Computed values

Na3LiAgCl3Br2(100) surface (space group Imm2), 7.9 Å thin film
functional: HSE06
calculated bandgap energy: 3.97 eV

ordered Ge0.25Si0.75 (space group C2/m)
functional: LDA
incompressibility: 91 GPa

TaW3S6Te2 (space group P3m1), Sb substituting for Te (next to 3 W), 12.5% Sb
functional: r2SCAN
remark: doubtful
N(E) within ~0.4 eV of EF: 0.324 states/eV per atom

face-centered cubic platinum
functional: SevenNet-0 (machine-learned potential)
cell volume per atom: 15.8 Å³/atom
measured: volume = 15.08 Å³/atom (diffraction)

hexagonal close-packed aluminum
functional: MS2
N(E) within ~0.2 eV of EF: 0.408 states/eV per atom
⟨vF⟩: 15.33 10⁵ m/s

Fe2AsI (space group P4mm), isolated sheet, 1L
functional: PBE+D3(BJ)
N(E) within ~0.2 eV of EF: 0.609 states/eV per atom
spin polarization near the Fermi level: 6.27 %
highest spin moment of any atom: 2.397 μ_B

W2MoS5Se (space group Cm), isolated sheet, 2-layer slab
functional: HSE06@PBE
calculated bandgap energy: 1.75 eV

Pt3ZnS4O2 (space group Amm2)
functional: PBEsol
N(E) within ~0.4 eV of EF: 0.178 states/eV per atom

B3Sb2As(100) surface (space group Imm2), 5.4 Å thin film
functional: PBEsol
surface energy: 1.40 J/m2

InGaPAs, thin (11-20)-oriented layer, approximately 8 Å thick, indexed in the unit cell of the ordered structure
functional: PBE
calculated bandgap energy: 1.47 eV

TiMoSi2 (space group P-6m2)
functional: PET-OMat-S (machine-learned potential)
remark: without LO-TO splitting
highest-frequency Γ mode without LO–TO splitting: 421 cm^-1

beta-Cu2HgI4 (space group I-42m), (101) surface, 5.4 Å film
functional: LDA
ionization potential (IP): 5.35 eV

In3AlGaP5 (space group Cm)
functional: r2SCAN
remark: doubtful: it includes the strain energy of another functional's geometry
ΔHf: -0.47 eV/atom

Ga2Te3 (space group R-3m), (11-20) surface, 6.1 Å film
functional: PBEsol
surface energy: 0.45 J/m2

InGaSeTe, isolated sheet
functional: PBE0@PBE
remark: doubtful
ionization potential (IP): 5.80 eV

stishovite (SiO2) (space group P42/mnm), (110) surface, 5.9 Å film
functional: PBEsol
calculated smallest valence-to-conduction band gap at the same k-point: 4.030 eV
measured: bulk SiO2 (P42/mnm): optical gap = 8.75 eV (single crystal, 290 K, optical absorption threshold)